DFT results

We ran PET-MAD-S 1.6 (machine-learned potential) on a Nb4ZnSnC2(11-20) slab in P-6m2 (t_film = 6.3 Å) and found that its surface energy is 2.26 J/m2.
We ran hybrid DFT (HSE06) on YMn3Ga4O12 in Im-3 (remark: not the ground state) and found that its calculated band gap is 4.57 eV.
We ran DFT (LDA) on a Pd7CuP2(100) slab in I4/mmm (t_film = 5.8 Å) (remark: doubtful) and found that its density of states within about 0.2 eV of the Fermi level is 0.398 states/eV per atom.
When OsAl in Pm-3m is calculated with HSEsol, the density of states within about 0.2 eV of the Fermi level is 0.559 states/eV per atom and the mean Fermi velocity is 8.039 10⁵ m/s.
When Ta4V3Rh in P4/mmm is calculated with r2SCAN+rVV10, the density of states within about 0.4 eV of the Fermi level is 1.064 states/eV per atom.
We ran DFT (r2SCAN) on a neutral Ba-site vacancy in BaSr2S3 in P-3m1 (relative to the pure elements, supercell of 24 atoms) and found that its formation energy is 7.96 eV.
As measured, Cs3AuGe4 (Pmmn) has a volume of 35.69 Å³/atom (diffraction). When Cs3AuGe4 in Pmmn is calculated with DFT (r2SCAN), the volume is 36.8 Å³/atom.
When WAu19Sn4 in R3 is calculated with vdW-DF-cx, the density of states within about 0.4 eV of the Fermi level is 0.377 states/eV per atom.
We ran rVV10 on Nb substituting for Cd in cinnabar CdTe in P3121 (1 in 12) (remark: doubtful: the moment doesn't fit the electron count, so bands are partly filled on this k-mesh) and found that its net spin moment of the cell is 1.556 μB and its largest spin moment on one atom is 1.065 μB.
When the (10-11) surface of Ta2Nb5Co6 in R-3m (12.6 Å film) is calculated with SG4, the work function is 4.15 eV.
We ran WC on a (100) surface slab of Y8Ag2Ga (film thickness ~8 Å, plane indexed on the ordered lattice, Cd replacing the outermost Ag atoms) and found that its calculated band gap is 0.00 eV.
We ran HISS on a sheet of Bi2Sb2S3Te3 in P2/m (3 layers) and found that its calculated smallest direct gap is 0.595 eV.
When L12-ordered AgCu3 is calculated with MACE-MPA-0 (machine-learned potential), the shear modulus (Hill average) is 42.28 GPa, the Young's modulus (Hill average) is 113.2 GPa, the elastic constant C11 is 146.6 GPa, the elastic constant C12 is 102.9 GPa, the elastic constant C44 is 65.66 GPa and the Poisson's ratio (Hill average) is 0.339.
When a LaIrPdGa2(100) slab in P4/nmm (t_film = 6.4 Å) is calculated with DFT-PBEsol (remark: doubtful), the density of states within about 0.2 eV of the Fermi level is 0.534 states/eV per atom.
We ran DFT (LDA) on a neutral interstitial C atom in V5P3 in P6_3/mcm (periodic cell with 32 atoms) and found that its density of states within about 0.4 eV of the Fermi level is 0.877 states/eV per atom.
When a ScWN3(010) slab in P2_1/m (t_film = 3.5 Å) is calculated with DFT (r2SCAN), the ionization energy is 4.52 eV.
When Cd2Hg2SeTe3 in P-4m2 is calculated with DFT (r2SCAN), the formation energy is -0.42 eV/atom.
When YLuO3 in Pnma is calculated with hybrid DFT (HSE06), the calculated band gap is 6.20 eV.
When Zr2AuC in P6_3/mmc is calculated with DFT-PBEsol, the density of states within about 0.4 eV of the Fermi level is 0.692 states/eV per atom.
We ran DFT (r2SCAN) on L12 HfIr3 and found that its density of states within about 0.4 eV of the Fermi level is 0.704 states/eV per atom, its shear modulus (Hill average) is 169.6 GPa, its Young's modulus (Hill average) is 429.2 GPa, its elastic constant C11 is 453.8 GPa, its elastic constant C12 is 229.8 GPa and its elastic constant C44 is 224.1 GPa.
When a CaBi2O4(010) slab in Fdd2 (t_film = 11.9 Å) is calculated with hybrid DFT (HSE06), the ionization energy is 4.57 eV.
We ran DFT (LDA) on a neutral In-site vacancy (4-fold site) in In2AlN2As in P3m1 (periodic cell with 24 atoms) and found that its density of states within about 0.4 eV of the Fermi level is 0.376 states/eV per atom.
We ran DFT-PBEsol on the (001) surface of GdTiO3 in Pnma (5.3 Å film) and found that its mean distance to the nearest neighbour is 1.978 Å, its distance between the film's outermost nuclei is 4.344 Å and its shortest distance between two atoms is 1.839 Å.
We ran SevenNet-0 (machine-learned potential) on Mg5Pd in P4/mmm and found that its formation energy is -0.24 eV/atom.
We ran hybrid DFT (HSE06) on a F dopant on an O site (4-fold site) in Na4MoN2O2 in P-1 (substituted fraction x = 1/8) (remark: doubtful: differences from other cells or methods may come from unequal k-meshes, smearings or other settings) and found that its largest spin moment on one atom is 0.342 μB.
When a neutral Co-site vacancy in FeCoNiAl in F-43m (periodic cell with 32 atoms) is calculated with DFT (r2SCAN) (remark: doubtful), the net spin moment of the cell is 41.06 μB.
When a VMnFeAl(110) slab in F-43m (t_film = 8.0 Å) is calculated with DFT (r2SCAN) (remark: doubtful), the net magnetic moment is 0.91 μB/atom.
When SrCaGaSi in Amm2 is calculated with HISS, the density of states within about 0.4 eV of the Fermi level is 0.258 states/eV per atom.
When a SrLaIn(11-20) slab in P6_3/mmc (t_film = 11.2 Å) is calculated with DFT-PBEsol, the work function is 3.16 eV.
We ran MACE-MPA-0 (machine-learned potential) on Fe5Ni3B4 in Amm2 and found that its volume is 8.9 Å³/atom.
When HfZrTiIn in Pmmm is calculated with PET-OMat-S (machine-learned potential), the energy of mixing from HfTi2In and HfZr2In in the P4/mmm structure is 12.24 meV/atom.
When a Hf dopant on an Y site (12-fold site) in Y4O in Pm-3m (substituted fraction x = 1/32) is calculated with DFT-PBEsol, the substitution energy is 0.21 eV.